{"compound": "tetragonal SrBe(OH)4", "space_group": "I41/acd", "method": "r²SCAN", "volume [Å³ per atom]": 9.6, "measured": "volume = 9.79 Å³/atom (293 K, diffraction)"}
{"compound": "FeRh2Pt8", "space_group": "C2/m", "method": "r²SCAN", "volume [Å³ per atom]": 14.8}
{"compound": "monoclinic ordered NiAs0.5P0.5", "space_group": "P21/c", "method": "r²SCAN", "volume [Å³ per atom]": 13.4}
{"compound": "orthorhombic Co3NiP2", "space_group": "Pmc21", "method": "r²SCAN", "volume [Å³ per atom]": 10.6}